DFT-r2SCAN gives W replacing Cr (W_Cr) in MoCr₂ (Fd-3m, no. 227) (substituted fraction x = 1/16) a lattice parameter a of 6.800 Å, an average bond length at the dopant site (6 nearest neighbors) of 2.510 Å and a relative change in mean atomic volume of 1.932 %.
MACE-MPA-0 (machine-learned potential) gives Sc8Se7N (I4/mmm) (far pair) (remark: doubtful: the cell's symmetry or starting geometry may have kept it from a lower structure) a pair interaction energy (negative = attractive) of 0.740 eV.
DFT-HSE06 gives plutonium oxyfluoride (P4/nmm, no. 129) (remark: doubtful: the result may have an error that comes from the set-up or the analysis) a maximum spin magnetic moment on a single atom of 4.359 μ_B.
HSE06@PBE gives a two-dimensional structure of bismuth tellurochloride (P6₃mc, no. 186) (N = 3 layers) a computed direct gap Eg,dir of 1.046 eV. Experiment gives bulk BiTeCl (polar hexagonal layered, P63mc) a band gap of 0.7 eV (optical spectroscopy).